Computed values

We ran PBE on CoNi6Cu (P4/mmm) (+0.8% uniaxial strain along [001]) and found that its magnetic moment per atom is 0.65 μB/atom. We ran PBEsol on CoRh (Fd-3m) and found that its magnetic moment per atom is 1.07 μB/atom. When Ni2Fe (Cmmm) is calculated with RPBE, the magnetic moment per atom is 1.37 μB/atom. When Ni2Fe (alloy, Fm-3m) is measured, the saturation moment per atom is 1.444 μB (2 K, SQUID). When Cu2FeSnS4 (Fmm2) is calculated with LAK, the magnetic moment per atom is 0.00 μB/atom. We ran PBEsol on TiCrCN (P4/mmm) (-3% strain applied along the [100] axis) (remark: not the ground state) and found that its magnetic moment per atom is 0.47 μB/atom. When Fe3SnGe2 (P-6m2) (spin-polarized, FM) is calculated with PBEsol, the magnetic moment per atom is 0.71 μB/atom. We ran r2SCAN on Ti2VMoSe8 (P2/m) (lattice parameters set to MoVSn2Se8 values) and found that its magnetic moment per atom is 0.27 μB/atom. We ran LAK on CrO2 (P4_2nm) (remark: not the ground state) and found that its magnetic moment per atom is 0.00 μB/atom. Experiment gives CrO2 (P42/mnm) a saturation moment per atom of 0.653 μB (powder). When a two-dimensional (2D) nanosheet of RuIrCl6 (+1% uniaxial strain along the shortest lattice vector) is calculated with HSE06, the magnetic moment per atom is 0.12 μB/atom. We ran LDA on NiCoFe2 (Cm) and found that its magnetic moment per atom is 1.83 μB/atom. We ran PBE on SnReNi2 (Fm-3m) (lattice parameters set to Ni2MnSn values) and found that its magnetic moment per atom is 0.37 μB/atom. When BaFe2P2O8 (P-1) (+2.4% uniaxial strain along [010]) is calculated with revTPSS, the magnetic moment per atom is 0.62 μB/atom. We ran PBEsol on BiCrO3 (R32) (-3% uniaxial strain along [0001], other dimensions held) and found that its magnetic moment per atom is 0.60 μB/atom. As measured, unstrained BiCrO3 (C2/c) has a saturation moment per atom of 0.01 μB (in a saturating field, approximate weak net moment of antiferromagnet, below 120 K). When V9TlGe2 (Pmmm) is calculated with PBE, the magnetic moment per atom is 0.00 μB/atom. When VWS2Te2 (P3m1) (+4.5% (0001) biaxial strain) is calculated with HSE03, the magnetic moment per atom is 0.19 μB/atom. We ran PBE on Fe2SiP (Pmc2_1) (spin-polarized, FM) and found that its magnetic moment per atom is 0.25 μB/atom. When FeMnTe2 (P-3m1) (+1% (0001) biaxial strain) is calculated with r2SCAN+rVV10, the magnetic moment per atom is 1.26 μB/atom. When VTi2S4Se2 (P3m1) (-1% (0001) biaxial strain) is calculated with LDA, the magnetic moment per atom is 0.05 μB/atom. We ran PBEsol on lithium niobate-type FeTiO3 and found that its magnetic moment per atom is 0.80 μB/atom. When YGdP2 (R-3m) is calculated with PBEsol, the magnetic moment per atom is 1.74 μB/atom. When MnP-type FeAs (Pnma) (+3% biaxial strain in the (001) plane, other dimensions held) is calculated with PBEsol, the magnetic moment per atom is 0.00 μB/atom. When AlMn2V (P4/mmm) is calculated with LDA (remark: doubtful), the magnetic moment per atom is 0.48 μB/atom. In experiments on AlMn2V (Heusler), the saturation moment per atom is 0.485 μB. When CrLaGe3 (P6_3/mmc) (AFM, alternating (10-10) planes) is calculated with LDA, the magnetic moment per atom is 0.00 μB/atom. Experiment gives CrLaGe3 (hexagonal, P63/mmc) a saturation moment per atom of 0.25 μB. When Sr2CoWO6 (Fm-3m) (at 2 GPa) is calculated with PBE, the magnetic moment per atom is 0.30 μB/atom.